First-principles data

| formula | symmetry | system | method | remark | result | measured |
|---|---|---|---|---|---|---|
| CsLuS2 | R-3m | (11-20) surface, 5.9 Å film | r²SCAN | - | CBM depth below vacuum 1.81 eV | - |
| monoclinic Ga₂O₃ | - | (100) surface, 6.0 Å thick film | GGA-PBE | - | CBM depth below vacuum 4.78 eV | electron affinity 4 eV (single crystal, (100) face, photoemission spectroscopy) |
| fcc Au | - | - | GGA-PBE | - | atomic volume 17.9 Å3/atom | volume 16.96 Å³/atom (diffraction) |
| Ga₃Al₂As₅ | R3m | - | GGA-PBEsol | - | calculated maximum bandgap in the neighbourhood of the Fermi energy 0.802 eV; calculated highest occupied to lowest unoccupied eigenvalue gap 0.802 eV | Al0.40Ga0.60As (alloy, F-43m): band gap 1.92 eV (film, 296 K, band-edge photoluminescence peak energy, composition by AES) |
| NaBiZr₂O₆ | C2/m | - | GGA-PBE | - | electron effective mass 1.54 mₑ | - |
| ZnTiO₃ | Pna2₁ | (010) surface, 10.2 Å thick film | r²SCAN | - | E_vac − E_VBM 6.95 eV | - |
| SnSi₂Ge₃ | P3m1 | point defect Sb_Ge (next to 3 Si and 1 Sn), 16.7% Sb doping | r²SCAN | - | mean density of states in a window of roughly ±0.4 eV centred on E_F 0.267 states/eV per atom | - |
| Si3H | P-3m1 | sheet, 1 layer | DFT-LDA | - | E_vac − E_VBM 4.74 eV | - |
| Sn4As3 | R-3m | - | PBE+D3(BJ) | doubtful | mean density of states in a window of roughly ±0.2 eV centred on E_F 0.356 states/eV per atom | - |
| MgZn₂O₃ | P6₃mc | point defect V_Zn (q = 0) (site 1 of 2), simulation box of 48 atoms | r²SCAN | - | total magnetization of the cell 1.978 μB; largest local magnetic moment (spin contribution) 0.426 μB | - |
| IrAl₃ | Pm3̄m | point defect Ni_Ir, 1-in-8 replacement | PW91 | - | mean density of states in a window of roughly ±0.4 eV centred on E_F 0.296 states/eV per atom | - |
| cristobalite-type GeO₂ | P4₁2₁2 | (001) surface, 9.1 Å thick film | HSE06@PBE | - | CBM depth below vacuum 5.66 eV | - |
| TaWSSe3 | P3m1 | - | rVV10 | - | cell length a 3.395 Å; unit-cell edge length c 12.80 Å | - |
| orthorhombic perovskite CaMnO₃ | - | (100) surface, 5.4 Å thick film | DFT-LDA | not the ground state; doubtful: it includes the strain energy of another functional's geometry | specific surface energy 1.25 J/m2 | - |
| Ga₆AlAs₆Sb | P1 | point defect Sb_Ga (q = 0) (site 3 of 6), 28-atom supercell, elemental reference states | SevenNet-l3i5 (machine-learned potential) | - | energy of formation 1.43 eV | - |
| Al₄Se₃S | P3m1 | point defect Ge_Al (site 4 of 4), 1-in-16 replacement | r²SCAN+D3(BJ) | - | cell length a 3.691 Å; unit-cell edge length c 16.20 Å; mean dopant-site bond length (CN = 4) 2.488 Å; change in cell volume per atom -1.163 % | - |
| MnP-type PtGe | - | (100) surface, 11.5 Å thick film | GGA-PBEsol | - | WF 4.85 eV | - |
| half-Heusler YAuPb | - | (110) surface, 11.9 Å thick film | GGA-PBEsol | - | specific surface energy 1.22 J/m2 | - |
| PdTa₂Se₅ | - | point defect Pd_Se (q = 0) (next to 2 Pd and 2 Ta) in a sheet, simulation box of 32 atoms | GGA-PBEsol | doubtful | WF 4.95 eV | - |
| CsCuCl₂Br | Cmcm | (100) surface, 7.2 Å thick film | GGA-PBEsol | - | CBM depth below vacuum 5.18 eV | - |
| ZrTiPt₂Te₈ | P2/m | - | r²SCAN+D3(BJ) | - | mean density of states in a window of roughly ±0.4 eV centred on E_F 0.359 states/eV per atom | - |
| Pt₃S₂Se₄ | P3̄m1 | point defect In_Pt (next to 6 Se), 1-in-12 replacement | GGA-PBE | doubtful: it includes the strain energy of another functional's geometry | substitutional energy 0.05 eV | - |
| TiBrCl | P4/nmm | (100) surface, 4.6 Å thick film | DFT-LDA | - | calculated band gap E_g 0.00 eV | - |
| MnZnO2 | P1 | neutral Zn vacancy (site 1 of 2), 32-atom cell | revPBE | doubtful: the moment doesn't fit the electron count, so bands are partly filled on this k-mesh | calculated highest occupied to lowest unoccupied eigenvalue gap 0.000 eV | - |
| CaAg | Cmcm | - | r²SCAN | - | mean density of states in a window of roughly ±0.4 eV centred on E_F 0.521 states/eV per atom | - |
| MoPt | Pmma | (001) surface, 14.7 Å film | EAM (force field) | - | specific surface energy 2.07 J/m2 | - |
| ZnGeO₃ | C2/m | - | GGA-PBE | - | Γ-point frequency of the computational cell's topmost phonon branch 732.9 1/cm | - |
| SnSb₂Se₂Te₂ | R3m | free-standing 2D crystal, 1L | HSE | - | calculated E_g^dir 0.696 eV | - |
| InAlTe₂ | R3̄m | - | GGA-PBE | - | cell length a 4.160 Å; unit-cell edge length c 23.41 Å | - |
| YBr | P3̄m1 | free-standing 2D crystal, 3 layers thick | rVV10 | - | WF 4.75 eV | - |
| Ge₃Si | R3m | - | DFT-LDA | - | calculated maximum bandgap in the neighbourhood of the Fermi energy 0.427 eV; calculated highest occupied to lowest unoccupied eigenvalue gap 0.427 eV | - |
| 2H-GeC | - | (101̄0) surface, H-terminated 14.1 Å slab | r²SCAN | - | CBM depth below vacuum 1.56 eV | - |